Computed values

In2Al3BAs6 [Cm], Si substituting for In (site 2 of 2), 1 in 6 | r²SCAN+D3(BJ) | substitution energy E_sub 1.00 eV
TiAuAl [F-43m], Hg substituting for Al, 1 in 8 | DD-r²SCANH | calculated energy gap between occupied and unoccupied states 0.000 eV
Y3ScGe8 [C222, No. 21] | MACE-MPA-0 (machine-learned potential) | largest normal-mode wavenumber at the simulation cell's Brillouin-zone center 225.5 cm^-1 | mixing enthalpy with respect to I41/amd YGe2 and I41/amd ScGe2 12.48 meV per atom
ScPtIn2 [I4/mmm], (100) surface, 4.5 Å film | PBEsol | surface energy σ 1.06 J m-2
In4GaP4As (100) [Imm2, No. 44], 8.2 Å film | HSEsol | calculated minimum direct band gap 1.770 eV
RhPt3Pd3 (10-11) [R-3, No. 148], 11.4 Å film | HSE06 (remark: doubtful: it includes the strain energy of another functional's geometry) | surface energy σ 2.12 J m-2
AlBN2 [R3m, No. 160], neutral boron antisite on the aluminum site, 52-atom cell, from the pure elements | r²SCAN+D4 | formation energy E_f 0.27 eV
Zr4Ru [I4/m, No. 87] | PET-OMAD-S (machine-learned potential) | formation enthalpy -0.27 eV per atom
Zn4S3Te [R3m], (11-20) surface, 3.9 Å film | r²SCAN+D3(BJ)-ATM | EA 2.87 eV
Ga5PAs2Sb2 [Cm] | MACE-MPA-0 (machine-learned potential) (remark: without LO-TO splitting) | highest Γ-point phonon frequency 331 cm^-1
Li2NbO3 [C2/m, No. 12], magnesium incorporated on the lithium sublattice (site 3 of 3), 1 in 12 | HSE06 | calculated largest eigenvalue gap in the neighborhood of the Fermi level 2.301 eV | calculated energy gap between occupied and unoccupied states 0.887 eV | net μ_spin per cell 1 μB | highest spin magnetic moment among all atomic sites 0.420 μB
Pt4InP [P4/mmm, No. 123], neutral phosphorus vacancy, 24-atom cell, from the pure elements | TM (remark: doubtful: it includes the strain energy of another functional's geometry) | formation energy E_f 3.29 eV
PbSn3Se4 [Cmmm, No. 65] | HSE06 | calculated energy gap between occupied and unoccupied states 0.065 eV
Ca2SCl2 [R-3m] | rev-vdW-DF2 (remark: without LO-TO splitting) | highest Γ-point phonon frequency 291 cm^-1
YSc2GaN4 [R3m], neutral Y-on-Ga antisite (site 2 of 2), 48-atom cell, from the pure elements | HSE06 | formation energy E_f -2.92 eV
Sn2Nb2O7 [C2/m, No. 12], gallium incorporated on the tin sublattice, 25% Ga | HSE06 | calculated largest eigenvalue gap in the neighborhood of the Fermi level 1.386 eV | calculated energy gap between occupied and unoccupied states 1.386 eV | net μ_spin per cell 1 μB [observed: undoped Sn2Nb2O7 (Fd-3m): band gap 2.3 eV (powder, diffuse reflectance absorption edge)]
RuPd5GeSi2 [Amm2], neutral Pd vacancy (site 1 of 3), 36-atom cell | r2SCAN | average nearest-neighbor outward relaxation at the defect site -0.123 Å | maximum atomic displacement in the host lattice 0.822 Å
Ni5Al2Ge [C2/m, No. 12], zinc incorporated on the aluminum sublattice, 1 in 8 | r2SCAN (remark: doubtful: the average over energy may be far from the value at the Fermi level itself, and can even change the other way) | mean density of states in a window of roughly ±0.4 eV centred on EF 0.560 states/eV per atom
La3YNi14 [R3m, No. 160] | r²SCAN+rVV10 (remark: doubtful: it includes the strain energy of another functional's geometry) | mixing enthalpy with respect to R-3m Y2Ni7 and R-3m La2Ni7 7.017 meV per atom
Ga8Se5S3 [P3m1], Ge substituting for Ga (site 2 of 8), 1 in 24 | LDA (remark: doubtful: it includes the strain energy of another functional's geometry) | substitution energy E_sub 1.78 eV
MoCrC2 [P-3m1, No. 164], neutral carbon vacancy (site 1 of 2), 32-atom cell | r2SCAN | mean density of states in a window of roughly ±0.4 eV centred on EF 0.510 states/eV per atom
ZnTe (010) [Pmmn, No. 59], 13.2 Å film | HSEsol | VBM depth below vacuum 5.62 eV [observed: ZnTe (cubic): ionisation energy 5.76 eV (298 K, photoelectric threshold)]
Ni5Sn (100) [Cmmm, No. 65], 3.7 Å film | PBEsol+SOC | mean density of states in a window of roughly ±0.2 eV centred on EF 1.564 states/eV per atom | highest spin magnetic moment among all atomic sites 0.491 μB | maximum absolute site-resolved orbital moment m_orb 0.057 μB
ordered CdS0.875Se0.125 [R3m, No. 160], neutral native sulfur interstitial, 48-atom cell | r2SCAN | calculated largest eigenvalue gap in the neighborhood of the Fermi level 0.487 eV | calculated energy gap between occupied and unoccupied states 0.487 eV